Calculated properties

## BaNb₂O₆ (space group C2/m)
MACE-MPA-0 (machine-learned potential) results
bulk modulus: 76 GPa

## Gd₂Cu₂GeSn (space group P6̄m2)
PBEsol results
bulk modulus: 85 GPa

## Ba3S2Se (space group P-3m1)
PET-OMAD-S (machine-learned potential) results
bulk modulus: 42 GPa

## CuHg₂AlSe₃S (space group Cm)
PBEsol results
bulk modulus: 63 GPa

## Rb₂GaScO₄ (space group P2/m)
PBEsol results
bulk modulus: 108 GPa

## TiHfMoSi₆ (space group P2)
PBEsol results
bulk modulus: 170 GPa

## ZnInGaTe2Se2 (space group C2)
PBEsol results
bulk modulus: 35 GPa

## HfMoWC2 (space group R3m)
SevenNet-0 (machine-learned potential) results
bulk modulus: 237 GPa

## Ti2NbNi (space group P4/mmm)
PBEsol results
bulk modulus: 155 GPa

## Ga₄BP₅ (space group I4̄)
GFN1-xTB (tight binding) results
bulk modulus: 75 GPa

## Pt₆Zn₂N (space group Fm3̄m)
PET-OMat-S (machine-learned potential) results
bulk modulus: 202 GPa

## Cd₂AsP₃ (space group C2)
PET-MAD-S 1.6 (machine-learned potential) results
bulk modulus: 44 GPa

## K₄H₄TeS₃ (space group P1)
r2SCAN results
bulk modulus: 16 GPa

## wurtzite BP
PET-OMAD-S (machine-learned potential) results
bulk modulus: 162 GPa
measured: BP (zinc blende, F-43m): bulk modulus = 173 GPa (elastic measurements)

## Sn₄Ge₇Si (space group P3m1)
PBEsol results
bulk modulus: 56 GPa

## Ni2Ag2SnSb (space group P4mm)
PBEsol results
bulk modulus: 123 GPa

## CuAlBr₄ (space group I4̄)
SOGGA results
bulk modulus: 9 GPa

## CsLi₂Sb (space group Amm2)
PBEsol results
bulk modulus: 17 GPa

## CuScGeS₄ (space group I4̄)
PBEsol results
bulk modulus: 38 GPa

## W₃MoS₄O₄ (space group Pm)
rVV10 results
bulk modulus: 77 GPa

## SnSi₅C₂ (space group Amm2)
HSE06 results
bulk modulus: 118 GPa

## zinc-blende SiGe (space group F4̄3m), at 6 gigapascals
r2SCAN results
bulk modulus: 110 GPa

## AlIn₃S₂Se₄ (space group Cm)
PET-MAD-S 1.6 (machine-learned potential) results
bulk modulus: 21 GPa

## In₂Ga₃P₂Bi₃ (space group R3m)
PBEsol results
bulk modulus: 48 GPa

## Ta₃MoAsP₃ (space group Amm2)
PBEsol results
bulk modulus: 211 GPa

## MgPtCuSn (space group F4̄3m)
HSE06 results
bulk modulus: 117 GPa

## TiTa₂Mo₃ (space group Cmm2)
SevenNet-l3i5 (machine-learned potential) results
bulk modulus: 197 GPa

## TaMoRu₃Rh₃ (space group P6̄m2)
PET-OMAD-S (machine-learned potential) results
bulk modulus: 282 GPa

## Mo₂Ru₃Al (space group Cmmm)
SevenNet-l3i5 (machine-learned potential) results
bulk modulus: 234 GPa

## HfTiSi (space group P4/nmm)
PET-OMat-S (machine-learned potential) results
bulk modulus: 133 GPa

## Y₂SSe₂ (space group Immm)
PBEsol results
bulk modulus: 47 GPa

## In₄HfO₈ (space group C2/m)
MACE-MPA-0 (machine-learned potential) results
bulk modulus: 118 GPa